Relaxed structures from a DFT study of K on Ge's site in GeSi (F-43m)

They can include metastable forms and reference structures, such as a clean host or a free molecule. Learned potentials proposed many of the starting structures, and made any amorphous part.

A periodic cell (Ge63KSi64, atomic moments summing to 0.5 μB), relaxed in r2SCAN:
128
Lattice="-11.0936 0 11.0936 0 11.0936 11.0936 -11.0936 11.0936 0" pbc="T T T"
Ge -5.515 5.508 0.013
Ge -8.24 8.245 0.032
Ge -2.81 0.107 2.811
Ge -5.559 2.781 2.785
Ge -8.325 5.544 2.788
Ge -2.786 5.569 2.789
Ge -5.563 8.329 2.782
Ge -11.083 8.241 2.877
Si -4.164 4.167 4.165
Si -6.942 6.939 4.17
Si -9.71 9.731 4.163
Si -12.457 12.518 4.178
Ge -8.319 2.775 5.549
Ge -0.012 5.507 5.518
Ge -8.332 8.327 5.549
Ge -8.329 13.857 5.544
Ge -2.784 2.78 5.56
Ge -11.097 5.499 5.599
Ge -5.553 5.547 5.555
Ge -13.87 8.317 5.558
Ge -2.78 8.328 5.565
Ge -11.11 11.092 5.559
Ge -5.556 11.089 5.558
Si -6.94 4.164 6.943
Si -9.715 6.934 6.937
Si -4.169 6.938 6.945
Si -12.49 9.705 6.947
Si -6.942 9.703 6.944
Si -15.266 12.476 6.932
Si -9.713 12.477 6.939
Si -12.486 15.253 6.943
Ge -0.03 8.246 8.242
Ge -8.278 0.097 8.28
Ge -5.548 2.774 8.323
Ge -13.872 5.549 8.33
Ge -2.787 5.544 8.328
Ge -8.321 5.56 8.323
Ge -16.647 8.318 8.332
Ge -11.098 8.32 8.327
Ge -5.548 8.327 8.334
Ge -13.877 11.099 8.325
Ge -8.326 11.094 8.328
Ge -11.102 13.861 8.326
Ge -5.542 13.856 8.329
Ge -8.322 16.622 8.321
Ge -11.112 2.77 8.367
Si -9.705 4.177 9.706
Si -12.484 6.935 9.714
Si -6.935 6.934 9.718
Si -15.255 9.704 9.711
Si -9.71 9.706 9.713
Si -4.161 9.731 9.711
Si -18.023 12.511 9.742
Si -12.487 12.476 9.715
Si -6.936 12.477 9.715
Si -15.263 15.248 9.717
Si -9.709 15.241 9.71
Si -12.484 18.006 9.725
Ge -13.84 2.778 11.086
Ge -8.365 2.769 11.113
Ge -11.102 5.547 11.103
Ge -2.876 8.242 11.086
Ge -13.873 8.319 11.101
Ge -8.325 8.319 11.101
Ge -16.646 11.087 11.096
Ge -11.098 11.091 11.1
Ge -5.557 11.091 11.11
Ge -13.879 13.857 11.101
Ge -8.325 13.861 11.104
Ge -16.69 16.592 11.1
Ge -11.103 16.612 11.105
K -11.124 21.018 11.124
Si -20.938 12.475 12.36
Si -12.499 4.179 12.5
Si -15.267 6.941 12.488
Si -9.713 6.934 12.486
Si -18.044 9.732 12.498
Si -12.487 9.707 12.487
Si -6.945 9.704 12.492
Si -15.267 12.474 12.491
Si -9.713 12.476 12.49
Si -4.178 12.518 12.459
Si -18.061 15.226 12.494
Si -12.496 15.236 12.497
Si -6.941 15.253 12.487
Si -15.318 17.958 12.498
Si -9.722 18.006 12.485
Si -13.13 20.219 13.133
Ge -11.084 2.778 13.841
Ge -19.496 11.143 13.806
Ge -8.326 5.549 13.874
Ge -11.1 8.32 13.873
Ge -5.556 8.318 13.873
Ge -13.874 11.091 13.876
Ge -8.324 11.096 13.879
Ge -16.662 13.851 13.879
Ge -11.099 13.858 13.881
Ge -13.884 16.615 13.887
Si -18.055 12.456 15.247
Si -20.802 15.237 15.238
Si -15.246 20.801 15.248
Si -12.484 6.941 15.268
Si -15.262 9.707 15.264
Si -9.711 9.704 15.258
Si -12.489 12.475 15.268
Si -6.931 12.475 15.266
Si -15.271 15.23 15.273
Si -9.714 15.249 15.265
Si -18.035 18.03 15.264
Si -12.495 17.958 15.32
Ge -8.33 8.319 16.649
Ge -11.094 11.089 16.649
Ge -16.639 22.169 16.64
Ge -13.876 13.852 16.665
Ge -16.648 16.64 16.65
Si -12.497 9.731 18.045
Si -9.74 12.513 18.025
Si -18.026 15.236 18.028
Si -20.803 17.967 17.984
Si -15.261 18.03 18.037
Si -18.025 20.805 18.028
Si -15.244 12.455 18.057
Si -12.492 15.228 18.064
Ge -13.803 11.143 19.498
Si -20.204 20.26 20.206
Si -15.237 15.236 20.804
Si -17.984 17.965 20.804
Si -12.357 12.476 20.941

A periodic cell (Ge63KSi64, charge +1), relaxed in r2SCAN:
128
Lattice="-11.0936 0 11.0936 0 11.0936 11.0936 -11.0936 11.0936 0" pbc="T T T"
Ge -8.223 8.225 0.1
Ge -2.755 2.744 0.163
Ge -5.554 2.764 2.803
Ge -8.272 5.506 2.776
Ge -2.773 5.544 2.794
Ge -11.036 8.31 2.8
Ge -5.521 8.267 2.77
Ge -13.849 11.102 2.824
Ge -8.335 11.063 2.777
Ge -11.081 13.833 2.803
Si -4.155 4.151 4.177
Si -6.919 6.915 4.172
Si -9.673 9.686 4.21
Si -12.482 12.492 4.216
Ge -5.527 0.003 5.527
Ge -0.011 5.512 5.523
Ge -5.592 11.056 5.467
Ge -8.316 13.848 5.545
Ge -8.321 2.758 5.563
Ge -5.538 5.531 5.563
Ge -13.847 8.313 5.551
Ge -8.294 8.288 5.58
Ge -2.771 8.311 5.558
Ge -11.083 11.081 5.564
Ge -13.878 13.869 5.586
Si -6.931 4.145 6.948
Si -9.701 6.909 6.936
Si -4.153 6.927 6.949
Si -12.468 9.696 6.946
Si -6.914 9.698 6.934
Si -9.696 12.471 6.944
Si -15.258 12.465 6.954
Si -12.475 15.252 6.952
Ge -8.319 5.522 8.335
Ge -11.081 8.3 8.32
Ge -5.532 8.313 8.334
Ge -0.008 8.253 8.253
Ge -19.357 11.094 8.27
Ge -13.86 11.077 8.328
Ge -8.308 11.074 8.319
Ge -5.562 13.836 8.284
Ge -16.648 13.851 8.339
Ge -11.085 13.856 8.325
Ge -13.862 16.639 8.336
Si -9.721 4.139 9.717
Si -12.479 6.927 9.698
Si -6.936 6.929 9.706
Si -15.244 9.689 9.706
Si -9.702 9.697 9.7
Si -4.151 9.724 9.71
Si -18.034 12.461 9.735
Si -12.474 12.471 9.706
Si -6.936 12.477 9.698
Si -15.25 15.243 9.713
Si -9.693 15.243 9.702
Si -12.466 18.026 9.726
Ge -11.099 5.54 11.093
Ge -5.549 5.538 11.084
Ge -13.868 8.295 11.094
Ge -8.321 8.311 11.092
Ge -16.628 11.073 11.092
Ge -11.087 11.081 11.087
Ge -5.548 11.095 11.094
Ge -19.512 13.764 11.115
Ge -13.86 13.855 11.091
Ge -8.308 13.86 11.094
Ge -11.079 16.625 11.089
Ge -13.788 19.492 11.104
Si -12.445 4.172 12.533
Si -15.252 6.886 12.454
Si -9.707 6.925 12.475
Si -17.984 9.704 12.514
Si -12.479 9.695 12.466
Si -6.933 9.703 12.472
Si -20.92 12.332 12.535
Si -4.184 12.446 12.539
Si -15.249 12.472 12.474
Si -9.701 12.474 12.469
Si -18.064 15.214 12.459
Si -12.473 15.245 12.472
Si -6.893 15.239 12.459
Si -15.234 18.044 12.466
Si -9.695 17.972 12.511
Si -12.414 20.827 12.613
Ge -5.536 8.32 13.85
Ge -16.655 13.853 13.841
Ge -13.858 16.646 13.843
Ge -8.326 5.525 13.852
Ge -11.098 8.309 13.858
Ge -13.864 11.075 13.854
Ge -8.317 11.089 13.858
Ge -11.083 13.856 13.854
Si -15.246 9.682 15.235
Si -9.707 9.701 15.23
Si -18.049 12.471 15.223
Si -12.486 12.48 15.229
Si -9.685 15.235 15.236
Si -15.268 15.258 15.218
Si -18.017 18.009 15.226
Si -12.481 18.034 15.233
Si -12.477 6.935 15.259
Si -6.945 12.472 15.26
Si -20.786 15.236 15.258
Si -15.244 20.769 15.263
Ge -8.317 8.306 16.6
Ge -11.095 11.09 16.612
Ge -13.878 13.871 16.597
Ge -16.635 16.637 16.629
Ge -11.058 16.668 16.568
Si -15.34 12.476 17.908
Si -12.473 15.313 17.917
Si -12.481 9.732 18.013
Si -9.735 12.469 18.025
Si -18.027 15.251 18.014
Si -20.782 17.982 17.966
Si -15.247 18.022 18.021
Si -17.995 20.765 17.975
Ge -13.988 11.12 19.311
Ge -11.117 13.962 19.332
Ge -19.412 16.631 19.401
Ge -13.833 16.64 19.375
Ge -16.633 19.404 19.406
Si -13.277 13.269 20.139
Si -20.344 20.329 20.467
Si -15.133 15.127 20.72
Si -17.979 17.973 20.782
K -11.344 11.223 21.087
Ge -16.577 16.561 22.12

A periodic cell (Ge26KSi27, charge +1), relaxed in r2SCAN with forces of up to 0.10 eV/Å left:
54
Lattice="-8.3202 0 8.3202 0 8.3202 8.3202 -8.3202 8.3202 0" pbc="T T T"
Ge -2.83 2.848 0.076
Ge -5.528 5.491 0.064
Ge -5.493 2.729 2.828
Ge -0.018 2.782 2.801
Ge -8.259 5.453 2.829
Ge -2.737 5.543 2.832
Ge -5.522 8.193 2.809
Ge -11.052 8.296 2.769
Si -4.121 4.14 4.197
Si -6.926 6.878 4.203
Si -9.677 9.665 4.181
Ge -8.241 2.811 5.525
Ge -2.782 8.319 5.546
Ge -5.551 11.063 5.548
Ge -5.488 5.537 5.584
Ge -11.083 5.562 5.567
Ge -13.869 8.297 5.59
Ge -8.285 8.298 5.569
Ge -11.067 11.049 5.562
Ge -8.327 13.857 5.577
Si -6.923 4.191 6.947
Si -9.698 6.946 6.944
Si -4.132 6.949 6.964
Si -12.452 9.668 6.954
Si -6.921 9.7 6.954
Si -9.685 12.438 6.952
Ge -5.52 2.776 8.293
Ge -8.31 5.566 8.33
Ge -5.532 8.318 8.339
Ge -11.077 13.837 8.311
Ge -11.076 8.298 8.355
Ge -8.294 11.075 8.351
Si -9.694 4.193 9.718
Si -12.443 6.885 9.721
Si -6.926 6.944 9.721
Si -9.692 9.698 9.721
Si -4.137 9.686 9.729
Si -12.472 12.474 9.736
Si -6.887 12.422 9.755
Si -9.751 15.019 9.869
Si -14.913 9.948 10.04
Ge -5.55 5.547 11.095
Ge -8.306 8.321 11.115
Ge -11.098 11.055 11.096
Si -9.681 6.953 12.516
Si -12.49 9.671 12.478
Si -6.905 9.685 12.505
Si -9.748 12.428 12.533
Si -15.235 12.485 12.499
Si -12.471 15.232 12.489
Si -10.52 10.597 14.45
Si -12.471 12.465 15.228
Si -15.14 15.089 15.242
K -8.759 9.006 16.342

A periodic cell (Ge63KSi64, charge +1), relaxed in r2SCAN:
128
Lattice="-11.0936 0 11.0936 0 11.0936 11.0936 -11.0936 11.0936 0" pbc="T T T"
Ge -2.846 2.847 0.031
Ge -8.294 8.284 0.045
Ge -5.54 2.764 2.78
Ge -0.028 2.797 2.792
Ge -8.304 5.511 2.796
Ge -2.772 5.551 2.784
Ge -11.045 8.267 2.816
Ge -5.527 8.298 2.787
Ge -8.268 11.026 2.827
Ge -13.844 11.094 2.753
Si -4.155 4.155 4.161
Si -6.927 6.921 4.166
Si -9.701 9.687 4.201
Si -12.474 12.464 4.171
Ge -5.549 0.007 5.547
Ge -13.86 8.326 5.545
Ge -5.559 11.074 5.539
Ge -13.867 13.859 5.547
Ge -8.324 13.861 5.548
Ge -8.312 2.763 5.553
Ge -5.538 5.539 5.555
Ge -0.011 5.551 5.554
Ge -8.308 8.295 5.567
Ge -2.768 8.323 5.558
Ge -11.087 11.088 5.559
Si -6.931 4.155 6.938
Si -9.714 6.92 6.932
Si -4.155 6.935 6.938
Si -12.477 9.707 6.941
Si -6.932 9.7 6.936
Si -15.249 12.474 6.937
Si -9.706 12.478 6.942
Si -12.479 15.245 6.934
Ge -11.044 2.826 8.267
Ge -13.873 5.564 8.317
Ge -8.307 5.552 8.321
Ge -16.644 8.326 8.329
Ge -11.088 8.315 8.319
Ge -5.536 8.323 8.326
Ge -0.016 8.313 8.322
Ge -19.433 11.091 8.348
Ge -13.864 11.09 8.325
Ge -8.316 11.087 8.321
Ge -2.806 11.088 8.288
Ge -16.638 13.86 8.319
Ge -11.093 13.863 8.325
Ge -5.558 13.86 8.311
Ge -13.87 16.626 8.316
Ge -8.327 16.643 8.327
Si -9.71 4.189 9.701
Si -12.488 6.947 9.7
Si -6.932 6.945 9.707
Si -15.248 9.707 9.711
Si -9.709 9.709 9.704
Si -4.161 9.722 9.708
Si -18.012 12.464 9.711
Si -12.477 12.477 9.711
Si -6.943 12.487 9.703
Si -15.252 15.245 9.708
Si -9.706 15.249 9.713
Si -12.48 18.004 9.705
Ge -8.296 2.797 11.063
Ge -5.542 5.548 11.083
Ge -11.098 5.565 11.089
Ge -13.869 8.316 11.1
Ge -8.32 8.326 11.092
Ge -2.781 8.304 11.072
Ge -16.629 11.088 11.102
Ge -11.092 11.089 11.098
Ge -5.552 11.1 11.089
Ge -13.862 13.863 11.096
Ge -8.318 13.865 11.1
Ge -11.09 16.633 11.099
Ge -5.573 16.648 11.095
Si -12.489 4.187 12.47
Si -15.257 6.922 12.474
Si -9.71 6.945 12.478
Si -17.99 9.686 12.486
Si -12.485 9.708 12.481
Si -6.934 9.714 12.476
Si -15.245 12.478 12.483
Si -9.707 12.482 12.482
Si -4.163 12.478 12.479
Si -12.476 15.248 12.484
Si -6.926 15.248 12.484
Si -18.013 15.272 12.5
Si -15.264 18.016 12.491
Si -9.685 17.98 12.501
Si -12.546 20.604 12.616
Si -20.512 12.697 12.763
Ge -8.325 5.561 13.864
Ge -11.095 8.326 13.868
Ge -5.55 8.326 13.861
Ge -13.867 11.087 13.873
Ge -8.323 11.09 13.866
Ge -16.639 13.86 13.865
Ge -11.088 13.864 13.871
Ge -13.862 16.641 13.864
Si -12.483 12.484 15.247
Si -6.937 12.48 15.248
Si -12.481 6.944 15.255
Si -15.253 9.702 15.259
Si -9.712 9.714 15.255
Si -18.009 12.485 15.273
Si -9.709 15.248 15.268
Si -20.785 15.273 15.268
Si -15.253 15.255 15.251
Si -18.023 18.03 15.26
Si -12.483 18.008 15.273
Si -15.252 20.789 15.253
Ge -8.327 8.326 16.641
Ge -11.097 11.098 16.64
Ge -13.877 13.855 16.632
Ge -16.639 16.64 16.643
Ge -11.099 16.634 16.635
Si -12.479 9.719 18.03
Si -15.282 12.466 18.001
Si -9.699 12.473 18.024
Si -18.034 15.257 18.028
Si -12.506 15.255 18.023
Si -20.793 18.02 18.021
Si -15.257 18.04 18.025
Si -18.029 20.789 18.032
Si -13.297 13.346 19.974
Si -15.285 15.283 20.779
Si -18.023 18.021 20.8
Si -20.7 20.65 20.765
K -11.55 11.781 21.826

A periodic cell (Ge26KSi27, charge +1), relaxed in r2SCAN with forces of up to 0.14 eV/Å left:
54
Lattice="-8.3202 0 8.3202 0 8.3202 8.3202 -8.3202 8.3202 0" pbc="T T T"
Ge -2.797 0.129 2.821
Ge -5.524 2.821 2.785
Ge -8.309 5.462 2.905
Si -6.928 6.992 4.136
Si -4.14 4.222 4.168
Si -9.667 9.757 4.204
Ge -5.451 0.093 5.477
Ge -5.505 5.631 5.532
Ge -8.248 2.74 5.641
Ge -2.754 2.83 5.559
Ge -11.043 5.505 5.576
Ge -8.312 8.324 5.558
Si -6.883 4.243 6.905
Si -9.685 6.938 6.94
Si -6.913 9.71 6.933
Si -4.111 6.994 6.956
Si -12.429 9.741 6.954
Si -9.666 12.495 6.973
Ge -5.61 2.746 8.272
Ge -13.738 5.465 8.325
Ge -2.868 5.478 8.346
Ge -8.302 5.556 8.326
Ge -11.068 8.321 8.315
Ge -5.537 8.327 8.332
Ge -8.304 11.071 8.327
Ge -10.99 2.754 8.37
K -8.286 15.344 8.355
Si -15.544 9.727 9.42
Si -9.727 4.25 9.747
Si -6.917 6.941 9.705
Si -12.498 6.998 9.699
Si -9.695 9.705 9.717
Si -4.176 9.753 9.687
Si -12.539 12.37 9.731
Si -6.94 12.48 9.696
Si -10.231 14.823 10.276
Ge -8.349 2.771 11.028
Ge -14 8.42 10.954
Ge -5.553 5.514 11.066
Ge -11.103 5.637 11.123
Ge -8.29 8.323 11.089
Ge -11.097 11.042 11.122
Si -15.212 12.396 12.425
Si -9.68 7.002 12.515
Si -12.468 9.621 12.485
Si -6.927 9.737 12.456
Si -12.435 15.164 12.462
Si -9.698 12.363 12.567
Ge -8.299 5.489 13.769
Ge -13.829 11.047 13.853
Ge -10.935 8.415 14.022
Si -14.692 14.823 14.724
Si -12.389 12.379 15.243
Si -9.376 9.703 15.576

A periodic cell (Ge63KSi64, charge +1), relaxed in r2SCAN:
128
Lattice="-11.0936 0 11.0936 0 11.0936 11.0936 -11.0936 11.0936 0" pbc="T T T"
Ge -5.504 5.493 0.012
Ge -2.828 0.121 2.828
Ge -5.556 2.788 2.787
Ge -8.319 5.557 2.774
Ge -11.107 8.231 2.877
Si -9.723 9.742 4.131
Si -4.161 4.185 4.16
Si -6.938 6.955 4.155
Si -12.458 12.523 4.187
Ge -8.302 2.784 5.536
Ge -0.014 5.495 5.506
Ge -5.546 5.566 5.546
Ge -8.329 8.347 5.523
Ge -11.104 11.089 5.549
Ge -8.325 13.838 5.518
Ge -2.788 2.789 5.556
Ge -11.079 5.487 5.591
Si -6.931 4.183 6.93
Si -9.71 6.956 6.912
Si -4.156 6.956 6.938
Si -12.486 9.703 6.934
Si -6.93 9.715 6.928
Si -15.26 12.473 6.923
Si -9.707 12.474 6.927
Si -12.483 15.253 6.942
Ge -8.255 0.112 8.253
Ge -5.535 2.787 8.303
Ge -13.856 5.536 8.329
Ge -8.297 5.606 8.297
Ge -2.772 5.561 8.32
Ge -11.092 8.324 8.318
Ge -5.522 8.35 8.328
Ge -13.872 11.09 8.312
Ge -8.318 11.091 8.317
Ge -5.519 13.837 8.324
Ge -11.099 13.851 8.315
Ge -8.309 16.581 8.308
Ge -11.065 2.785 8.365
Si -9.681 4.232 9.673
Si -12.48 6.944 9.705
Si -6.912 6.959 9.709
Si -15.251 9.703 9.699
Si -9.704 9.711 9.704
Si -4.131 9.744 9.724
Si -17.997 12.518 9.722
Si -12.482 12.47 9.703
Si -6.928 12.475 9.706
Si -9.705 15.225 9.704
Si -15.243 15.251 9.702
Si -12.461 18.015 9.726
Ge -13.821 2.789 11.119
Ge -8.364 2.79 11.052
Ge -5.589 5.49 11.076
Ge -11.093 5.564 11.092
Ge -19.315 8.234 11.084
Ge -2.872 8.238 11.107
Ge -13.868 8.324 11.093
Ge -8.318 8.324 11.092
Ge -16.637 11.088 11.081
Ge -11.093 11.088 11.092
Ge -5.55 11.089 11.104
Ge -13.87 13.85 11.088
Ge -8.316 13.852 11.098
Ge -11.094 16.603 11.094
K -11.093 20.959 11.116
Si -21.036 12.55 12.244
Si -12.512 4.234 12.505
Si -9.707 6.944 12.479
Si -15.275 6.96 12.475
Si -18.056 9.743 12.464
Si -12.483 9.712 12.481
Si -6.935 9.703 12.485
Si -15.259 12.473 12.479
Si -9.703 12.47 12.481
Si -4.187 12.523 12.456
Si -18.063 15.218 12.477
Si -12.483 15.224 12.483
Si -6.941 15.252 12.481
Si -15.314 17.929 12.503
Si -9.726 18.011 12.464
Si -13.06 20.328 13.064
Ge -19.564 11.152 13.717
Ge -11.128 2.797 13.822
Ge -8.331 5.536 13.854
Ge -13.889 5.608 13.888
Ge -16.665 8.348 13.858
Ge -11.095 8.324 13.867
Ge -13.869 11.092 13.87
Ge -8.313 11.09 13.872
Ge -16.67 13.836 13.859
Ge -11.087 13.85 13.87
Ge -13.879 16.579 13.88
Ge -16.652 19.387 13.858
Si -9.701 9.703 15.249
Si -18.084 12.438 15.197
Si -20.801 15.223 15.221
Si -9.703 15.249 15.246
Si -18.029 18.006 15.249
Si -15.247 20.76 15.247
Si -12.477 6.96 15.274
Si -15.26 9.716 15.257
Si -12.48 12.475 15.259
Si -6.923 12.471 15.259
Si -15.27 15.2 15.269
Si -12.502 17.926 15.317
Ge -16.642 11.101 16.64
Ge -11.081 11.088 16.635
Ge -16.64 16.615 16.638
Ge -19.42 19.388 16.625
Ge -16.634 22.156 16.635
Ge -13.859 8.35 16.664
Ge -13.863 13.835 16.67
Ge -13.858 19.386 16.652
Si -9.727 12.519 17.999
Si -18.011 15.204 18.011
Si -20.776 17.936 17.969
Si -15.251 18.006 18.028
Si -18.02 20.761 18.018
Si -12.464 9.744 18.055
Si -15.201 12.435 18.081
Si -12.478 15.218 18.062
Ge -11.081 8.241 19.318
Ge -16.627 19.388 19.418
Ge -13.717 11.149 19.565
Si -20.236 20.346 20.241
Si -15.219 15.222 20.8
Si -17.968 17.933 20.776
Si -12.232 12.533 21.048

A periodic cell (Ge63KSi64, atomic moments summing to 0.5 μB), relaxed in r2SCAN:
128
Lattice="-11.0936 0 11.0936 0 11.0936 11.0936 -11.0936 11.0936 0" pbc="T T T"
Ge -2.805 0.146 2.802
Ge -5.56 2.779 2.789
Ge -11.096 8.241 2.868
Si -9.711 9.741 4.135
Si -4.163 4.175 4.161
Si -6.94 6.944 4.153
Si -12.45 12.534 4.184
Ge -8.305 2.78 5.535
Ge -5.547 5.559 5.545
Ge -8.329 8.336 5.527
Ge -11.102 11.09 5.547
Ge -8.322 13.844 5.524
Ge -11.107 16.576 5.503
Ge -2.792 2.779 5.559
Si -6.932 4.176 6.93
Si -9.71 6.945 6.918
Si -4.154 6.945 6.938
Si -12.488 9.702 6.93
Si -6.932 9.709 6.93
Si -15.271 12.461 6.919
Si -9.705 12.474 6.928
Si -12.485 15.244 6.939
Ge -8.298 0.152 8.296
Ge -5.535 2.783 8.304
Ge -13.865 5.547 8.323
Ge -8.307 5.582 8.306
Ge -11.096 8.319 8.315
Ge -5.528 8.337 8.328
Ge -13.877 11.087 8.312
Ge -8.322 11.086 8.32
Ge -11.098 13.849 8.319
Ge -5.525 13.843 8.319
Ge -13.862 16.645 8.323
Ge -8.308 16.597 8.307
Ge -11.101 2.779 8.37
Si -9.691 4.202 9.687
Si -12.481 6.939 9.706
Si -6.919 6.946 9.709
Si -15.258 9.701 9.7
Si -9.707 9.701 9.706
Si -4.136 9.742 9.709
Si -18.004 12.538 9.738
Si -12.484 12.466 9.703
Si -6.929 12.474 9.702
Si -15.246 15.247 9.703
Si -9.702 15.231 9.701
Si -12.465 18.021 9.72
Ge -13.816 2.775 11.087
Ge -8.372 2.779 11.095
Ge -11.095 5.554 11.093
Ge -19.317 8.238 11.09
Ge -2.868 8.242 11.096
Ge -13.872 8.319 11.091
Ge -8.316 8.319 11.095
Ge -16.641 11.091 11.084
Ge -11.094 11.084 11.093
Ge -5.548 11.091 11.099
Ge -13.869 13.85 11.089
Ge -8.319 13.849 11.097
Ge -16.683 16.579 11.081
Ge -11.095 16.608 11.092
Ge -5.504 16.578 11.104
K -11.079 20.952 11.08
Si -21.005 12.476 12.275
Si -4.185 12.535 12.446
Si -12.5 4.201 12.496
Si -15.269 6.945 12.476
Si -9.708 6.939 12.479
Si -18.052 9.74 12.475
Si -12.481 9.701 12.479
Si -6.93 9.702 12.486
Si -15.259 12.473 12.481
Si -9.704 12.465 12.483
Si -18.063 15.225 12.485
Si -12.485 15.23 12.484
Si -6.941 15.246 12.483
Si -15.311 17.935 12.485
Si -9.722 18.017 12.464
Si -13.093 20.305 13.094
Ge -11.093 2.777 13.815
Ge -19.526 11.163 13.753
Ge -8.325 5.547 13.864
Ge -13.882 5.581 13.88
Ge -16.66 8.336 13.858
Ge -11.092 8.319 13.87
Ge -13.866 11.086 13.865
Ge -8.312 11.087 13.875
Ge -16.662 13.843 13.866
Ge -11.09 13.848 13.869
Ge -13.878 16.595 13.878
Ge -8.325 16.643 13.863
Ge -16.641 19.387 13.855
Si -18.064 12.441 15.217
Si -20.798 15.223 15.216
Si -9.704 15.246 15.247
Si -15.223 20.768 15.221
Si -12.478 6.944 15.267
Si -15.257 9.709 15.255
Si -9.702 9.702 15.256
Si -12.484 12.474 15.258
Si -6.919 12.46 15.27
Si -15.268 15.216 15.267
Si -12.485 17.937 15.309
Si -18.028 18.023 15.254
Ge -16.641 11.096 16.639
Ge -11.087 11.091 16.639
Ge -16.641 16.629 16.639
Ge -19.429 19.386 16.639
Ge -13.856 19.386 16.64
Ge -16.645 22.121 16.645
Ge -13.859 8.337 16.658
Ge -13.868 13.843 16.662
Ge -11.083 16.58 16.681
Si -9.742 12.537 18.003
Si -18.014 15.217 18.013
Si -20.798 17.932 17.967
Si -15.255 18.022 18.025
Si -12.477 9.741 18.05
Si -15.218 12.438 18.062
Si -12.485 15.226 18.06
Si -18.072 20.766 18.068
Ge -11.088 8.24 19.313
Ge -16.641 19.386 19.424
Ge -13.753 11.163 19.527
Si -20.159 20.28 20.16
Si -15.219 15.224 20.796
Si -17.969 17.935 20.796
Si -12.27 12.472 21.008

A periodic cell (Ge63KSi64, atomic moments summing to 0.5 μB), relaxed in r2SCAN with forces of up to 0.11 eV/Å left:
128
Lattice="-11.0936 0 11.0936 0 11.0936 11.0936 -11.0936 11.0936 0" pbc="T T T"
K -10.874 11.277 1.152
Ge -2.815 0.013 2.807
Ge -11.07 8.262 2.827
Si -4.15 4.158 4.148
Si -6.928 6.935 4.147
Si -12.437 12.483 4.15
Si -9.696 9.743 4.163
Ge -5.544 5.539 5.537
Ge -8.311 8.325 5.532
Ge -2.779 8.308 5.539
Ge -13.849 13.863 5.528
Ge -5.56 0.006 5.565
Ge -11.079 5.52 5.568
Ge -13.858 8.314 5.571
Ge -11.081 11.102 5.569
Ge -5.488 11.072 5.628
Ge -8.297 13.879 5.583
Ge -11.112 16.69 5.633
Si -6.931 4.157 6.921
Si -9.699 6.943 6.921
Si -4.163 6.923 6.932
Si -12.471 9.709 6.947
Si -15.233 12.479 6.92
Si -6.929 9.692 6.952
Si -9.69 12.49 6.956
Si -12.491 15.249 6.953
Ge -5.53 2.767 8.293
Ge -13.855 5.531 8.33
Ge -8.313 5.555 8.302
Ge -16.643 8.321 8.332
Ge -11.08 8.317 8.324
Ge -5.562 8.28 8.333
Ge -13.859 11.097 8.325
Ge -8.314 11.082 8.334
Ge -11.093 13.866 8.334
Ge -13.9 16.61 8.33
Si -9.742 4.18 9.644
Si -18.004 12.437 9.632
Si -12.472 6.932 9.707
Si -6.927 6.893 9.74
Si -15.248 9.71 9.709
Si -9.7 9.701 9.724
Si -4.183 9.722 9.673
Si -12.475 12.48 9.72
Si -6.926 12.483 9.708
Si -15.288 15.244 9.733
Si -9.701 15.258 9.713
Si -12.471 17.995 9.672
Ge -8.345 2.735 10.905
Ge -2.863 8.228 10.993
Ge -16.63 5.548 11.098
Ge -11.082 5.546 11.093
Ge -13.861 8.316 11.093
Ge -8.312 8.302 11.101
Ge -16.636 11.098 11.09
Ge -11.091 11.087 11.106
Ge -5.549 11.084 11.094
Ge -13.871 13.864 11.096
Ge -8.315 13.865 11.097
Ge -11.099 16.635 11.096
Ge -16.71 16.551 11.169
Si -4.141 12.484 12.443
Si -12.468 4.149 12.463
Si -15.245 6.936 12.486
Si -9.704 6.933 12.493
Si -18.031 9.718 12.468
Si -12.48 9.7 12.489
Si -6.931 9.701 12.483
Si -15.243 12.475 12.487
Si -9.701 12.482 12.484
Si -12.482 15.25 12.483
Si -6.926 15.256 12.478
Si -15.298 17.977 12.494
Si -9.7 18.037 12.453
Si -18.166 15.104 12.576
Si -12.92 20.339 12.8
Si -19.983 13.29 13.128
Ge -5.527 13.86 13.849
Ge -11.051 2.901 13.95
Ge -13.853 5.537 13.858
Ge -16.642 8.327 13.858
Ge -11.093 8.314 13.875
Ge -13.866 11.084 13.875
Ge -8.317 11.087 13.866
Ge -16.608 13.841 13.905
Ge -11.093 13.863 13.867
Ge -13.856 16.641 13.877
Ge -8.32 16.647 13.853
Ge -19.434 16.653 13.91
Ge -16.632 19.418 13.874
Ge -19.279 11.128 13.955
Si -6.92 12.479 15.238
Si -9.701 15.257 15.242
Si -12.477 6.925 15.263
Si -15.257 9.704 15.263
Si -9.707 9.708 15.256
Si -12.478 12.477 15.255
Si -15.239 15.26 15.265
Si -18.018 18.036 15.258
Si -12.477 17.994 15.304
Si -15.27 20.791 15.297
Si -17.931 12.478 15.367
Si -20.8 15.338 15.373
Ge -11.093 11.09 16.643
Ge -13.86 13.858 16.648
Ge -8.308 13.867 16.616
Ge -16.632 16.645 16.648
Ge -19.415 19.411 16.641
Si -12.493 9.699 18.017
Si -9.697 12.493 18.004
Si -12.474 15.242 18.031
Si -18.032 20.787 18.027
Si -15.211 12.474 18.071
Si -18.005 15.268 18.061
Si -15.25 18.022 18.05
Si -20.795 18.061 18.068
Ge -11.095 8.352 19.428
Ge -13.82 11.101 19.438
Ge -8.351 11.066 19.386
Ge -11.12 13.827 19.401
Ge -16.61 13.867 19.435
Ge -19.406 16.658 19.437
Si -12.325 12.333 20.823
Si -15.216 15.237 20.833
Si -18.033 18.051 20.829
Si -20.911 20.908 20.795
Ge -13.775 13.789 22.138
Ge -19.476 19.487 22.148
